Ti3Cu4 [I4/mmm] / PET-OMat-S (machine-learned potential) / average volume per atom 14.0 Å3/atom; vs measured: volume = 13.86 Å³/atom (diffraction)